DFT results

According to r2SCAN+U+rVV10, Al2TiI2Br6 [C2/m, No. 12] has a theoretical lowest direct bandgap of 2.41 eV and a theoretical Eg (with SOC) of 2.39 eV.
According to HSE06, CaTcO4 [I41/a, No. 88] has a theoretical lowest direct bandgap of 2.02 eV.
According to HSE06, FrAgCu2Se2 [C2/m, No. 12] has a theoretical lowest direct bandgap of 2.65 eV, a theoretical Eg (with SOC) of 2.57 eV and a theoretical smallest same-k valence-to-conduction gap with SOC of 2.59 eV.
At the HSE06 level, Li3Sc3RhO8 [R-3m] shows a theoretical lowest direct bandgap of 1.82 eV.
According to HSE06, RbUSe2F [P21/m, No. 11] has a theoretical lowest direct bandgap of 2.56 eV.
At the HSE06 level, AgVP2S6 [P2/c, No. 13] shows a theoretical lowest direct bandgap of 1.59 eV.
According to HSE06, CsPbFe2Br8 [Cm, No. 8] has a theoretical lowest direct bandgap of 1.90 eV and a theoretical Eg (with SOC) of 1.88 eV.
According to HSE06, LiPuO2(PO4) [P-1, No. 2] has a theoretical lowest direct bandgap of 3.19 eV.
At the HSE06 level, Na5Tm4Si4O16F [I-4, No. 82] (remark: 4f levels left out) shows a theoretical lowest direct bandgap of 6.82 eV.
At the HSE06 level, C16H17NO5S [P-1, No. 2] shows a theoretical lowest direct bandgap of 3.09 eV and a theoretical Eg (with SOC) of 3.05 eV.
At the HSE06 level, La3SbO4Cl4 [Pmm2, No. 25] shows a theoretical lowest direct bandgap of 4.76 eV, a theoretical Eg (with SOC) of 4.66 eV and a theoretical smallest same-k valence-to-conduction gap with SOC of 4.72 eV.
At the HSE06 level, Ca2Mo3O8 [P63mc, No. 186] shows a theoretical lowest direct bandgap of 1.83 eV.
At the HSE06 level, CaCu2F9 [P321] shows a theoretical lowest direct bandgap of 0.82 eV.
At the HSE06 level, FrCaBr3 [Pm-3m] shows a theoretical lowest direct bandgap of 5.74 eV, a theoretical Eg (with SOC) of 5.42 eV and a theoretical smallest same-k valence-to-conduction gap with SOC of 5.51 eV.
According to HSE06, AsTe [C2] has a theoretical lowest direct bandgap of 1.41 eV, a theoretical Eg (with SOC) of 1.08 eV and a theoretical smallest same-k valence-to-conduction gap with SOC of 1.26 eV.
At the r²SCAN level, Gd3ScO6 [Cmc21, No. 36] shows a theoretical lowest direct bandgap of 4.05 eV.
At the HSE06 level, RbHgRu2O8 [C2/m, No. 12] shows a theoretical lowest direct bandgap of 0.55 eV.
According to HSE06, BiHgSbS4 [C2/m] has a theoretical lowest direct bandgap of 1.68 eV, a theoretical Eg (with SOC) of 1.44 eV and a theoretical smallest same-k valence-to-conduction gap with SOC of 1.44 eV.
At the HSE06 level, YZn3As3 [P63/mmc, No. 194] shows a theoretical lowest direct bandgap of 1.40 eV and a theoretical Eg (with SOC) of 0.61 eV.
In experiments on Al2O3 (R-3c), the band gap is 8.8 eV. In experiments on Al2O3 (α, R-3c), the band gap is 8.7 eV (single crystal). At the HSE06 level, Rh2O3(II)-type aluminum oxide shows a theoretical lowest direct bandgap of 7.50 eV and a theoretical Eg (with SOC) of 7.49 eV.
According to HSE06, NdMnO4 [I41/amd, No. 141] (remark: 4f levels left out) has a theoretical lowest direct bandgap of 3.34 eV.
According to HSE06, ZnSc2GeO6 [R3] has a theoretical lowest direct bandgap of 5.33 eV and a theoretical Eg (with SOC) of 5.28 eV.
At the r²SCAN level, BaHgPdF6 [C2, No. 5] shows a theoretical lowest direct bandgap of 2.36 eV and a theoretical Eg (with SOC) of 2.14 eV.
According to HSE06, Na2LiBiMg2O6 [C2/m, No. 12] has a theoretical lowest direct bandgap of 3.84 eV, a theoretical Eg (with SOC) of 3.68 eV and a theoretical smallest same-k valence-to-conduction gap with SOC of 3.85 eV.